DFT results

Q: What does GGA-PBE give for HfTaV4 (space group R-3m, #166) (under biaxial strain of -3% in the (11-20) plane) (remark: doubtful)?
A: The DOS within ~0.4 eV of EF is 1.399 states/eV per atom.

Q: What does r²SCAN+D3(BJ) give for Al6N5P (space group Cm) (on the lattice of Ga6N5P)?
A: The computed minimum direct band gap is 0.875 eV.

Q: What does GGA-PBEsol give for ScIn3N4 (space group Pm-3m) (-3% biaxial strain in the (001) plane)?
A: The theoretical density is 7.790 g cm⁻³, the average nearest-neighbor distance is 2.237 Å, the distance from nitrogen to the closest atom in its first coordination shell is 2.237 Å, the distance from N to its farthest first-shell neighbor is 2.371 Å and the strain component in the direction normal to (001) is 2.789 %.

Q: What does SevenNet-0 (machine-learned potential) give for ordered In0.25Ga0.75P0.5Sb0.5 (space group R3m, #160)?
A: The lowest zone-center optical phonon frequency (negative if imaginary) is 34.99 1/cm.

Q: What does GGA-PBEsol give for ordered LaAl0.5In0.5Ge0.5Si0.5 (space group Imm2, #44) (under uniaxial strain of -1.5% in the [100] direction)?
A: The DOS within ~0.2 eV of EF is 0.290 states/eV per atom, the strain energy is 1.410 meV/atom and the tension-positive uniaxial stress is -1.133 GPa.

Q: What does GGA-PBEsol give for rock-salt niobium mononitride?
A: The mean magnitude of the group velocity on the Fermi surface is 9.002 10⁵ m/s.

Q: What does GGA-PBE give for tetragonal ZrOS (space group P4/nmm) (+1.5% biaxial strain in the (001) plane) (remark: doubtful)?
A: The static dielectric constant is 25.

Q: What does GGA-PBE give for B2 CoFe (space group Pm-3m) (+2.4% uniaxial strain along [001])?
A: The theoretical density is 8.176 g cm⁻³, the average nearest-neighbor distance is 2.475 Å, the distance from iron to the closest atom in its first coordination shell is 2.475 Å, the distance from Fe to its farthest first-shell neighbor is 2.475 Å and the strain averaged over the two transverse directions is -0.842 %.
Measurements on unstrained CoFe (wairauite, Pm-3m) find a density of 8.2 g/cm³.

Task: estimate the LDA result for osbornite (titanium mononitride) (under biaxial strain of -3% in the (001) plane) (remark: without LO-TO splitting).
Answer: highest Γ-point phonon frequency 651 1/cm

Q: What does EAM (force field) give for PdAu (space group R-3m, #166) (under biaxial strain of +1.2% in the (10-10) plane)?
A: The volume is 16 Å^3/atom.

Task: estimate the GGA-PBE result for Fe3Co2Ni7 (space group Pmmm, #47) (under biaxial strain of -2% in the (001) plane).
Answer: magnetic moment 1.3 μ_B/atom

Q: What does HSE06@PBE give for YLuSe2F2 (space group R-3m, #166) (under biaxial strain of -1.6% in the (0001) plane)?
A: The computed minimum direct band gap is 3.618 eV.

Q: What does GW (G0W0 from PBE) give for hexagonal cadmium(II) selenide?
A: The computed energy gap is 1.2 eV.
As measured, CdSe (P63mc) has a band gap of 1.7 eV (bulk).

Q: What does PET-MAD-S 1.6 (machine-learned potential) give for Zr4Si3Ge (space group P2/m)?
A: The bulk modulus B is 102 GPa.

Task: estimate the GGA-PBEsol result for B2 YZn (remark: doubtful: the average over energy may be far from the value at the Fermi level itself, and can even change the other way).
Answer: DOS within ~0.2 eV of EF 1.141 states/eV per atom

Task: estimate the LDA result for ZrPtS4 (space group P2/m, #10) (under uniaxial strain of +3% in the [010] direction).
Answer: hole effective mass (harmonic mean over directions) 0.463 m_0

Q: What does GGA-PBEsol give for a sheet of BiSbSe3?
A: The VBM depth below vacuum is 5.6 eV.

Task: estimate the GFN1-xTB (tight binding) result for molybdenum sulfoselenide (MoSeS) (space group C2/m, #12) (under biaxial strain of -2% in the (100) plane) (remark: doubtful: it relaxed to a cell whose proportions differ from the given one's by over 8%).
Answer: volume 18 Å^3/atom

Q: What does HSE06@PBE give for a sheet of Sn2NBr (in-plane uniaxial ε = -0.8%, ⊥ shortest lattice translation)?
A: The E_vac − E_CBM is 4.6 eV.

Task: estimate the GGA-PBEsol result for Ga2AlN3 (space group P3m1).
Answer: isotropic shear modulus μ (Hill approximation) 110.2 GPa, polycrystalline Young's modulus (Hill) 277.6 GPa, elastic modulus C11 375.8 GPa, elastic modulus C12 118.5 GPa and elastic modulus C13 85.19 GPa

Q: What does GGA-PBEsol give for MoSi2C3 (space group P3m1, #156)?
A: The a-axis length is 3.092 Å, the c is 16.03 Å, the theoretical density is 4.708 g cm⁻³ and the average nearest-neighbor distance is 1.913 Å.

Q: What does rev-vdW-DF2 give for ordered W0.5Mo0.5Te2 (space group Pmma, #51)?
A: The formation enthalpy is -0.1 eV/atom.

Q: What does r²SCAN give for YScAlN3 (space group Cm) (+3% uniaxial strain along [010], other dimensions held)?
A: The hole effective mass (harmonic mean over directions) is 0.438 m_0, the strain energy is 11.75 meV/atom and the tension-positive uniaxial stress is 10.75 GPa.

Task: estimate the LDA result for rock-salt HfN (space group Fm-3m) (+1.5% biaxial strain in the (001) plane).
Answer: volume 11 Å^3/atom
In experiments on unstrained HfN (Fm-3m), the volume is 11.53 Å³/atom (diffraction).

Q: What does GGA-PBE give for K2ZnZrO4 (space group F-43m) (at 3 GPa)?
A: The a-axis length is 8.820 Å, the theoretical density is 2.893 g cm⁻³, the average nearest-neighbor distance is 2.337 Å, the distance from oxygen to the closest atom in its first coordination shell is 1.891 Å, the distance from O to its farthest first-shell neighbor is 1.928 Å and the (V − V0)/V0 is -4.389 %.

Q: What does MACE-MPA-0 (machine-learned potential) give for Zr3Si3N8 (space group P-6, #174)?
A: The isotropic shear modulus μ (Hill approximation) is 13.98 GPa, the polycrystalline Young's modulus (Hill) is 40.09 GPa, the elastic modulus C11 is 107.3 GPa, the elastic modulus C12 is 100.9 GPa, the elastic modulus C13 is 72.12 GPa and the elastic modulus C33 is 221.5 GPa.

Task: estimate the optB88-vdW result for Sr2BiTaO6 (space group R-3, #148) (under biaxial strain of +3% in the (0001) plane).
Answer: volume 16 Å^3/atom

Task: estimate the r²SCAN+rVV10 result for YSnPBr (space group R3m).
Answer: DOS within ~0.2 eV of EF 0.712 states/eV per atom and mean magnitude of the group velocity on the Fermi surface 2.900 10⁵ m/s

Task: estimate the GGA-PBE result for B2 LuMg (space group Pm-3m).
Answer: volume 26 Å^3/atom
In experiments on it, the volume is 25.33 Å³/atom (diffraction).

Q: What does GGA-PBE give for CsCl-type RhIn?
A: The theoretical density is 10.65 g cm⁻³, the average nearest-neighbor distance is 2.804 Å, the a-axis length is 3.238 Å and the average of the 8 shortest interatomic distances from the In site is 2.804 Å.
As measured, it has a = 3.2 Å (CsCl type (B2)).

Q: What does r²SCAN give for CaZrPd4P4 (space group C2/m, #12)?
A: The a-axis length is 10.70 Å, the lattice parameter b is 4.007 Å, the c is 8.086 Å, the theoretical density is 7.041 g cm⁻³, the average nearest-neighbor distance is 2.432 Å and the angle β between the conventional lattice vectors a and c is 112.1 °.

Task: estimate the PET-MAD-S 1.6 (machine-learned potential) result for In3Al2BN6 (space group P31m) (+0.5% uniaxial strain along [0001]).
Answer: volume 12 Å^3/atom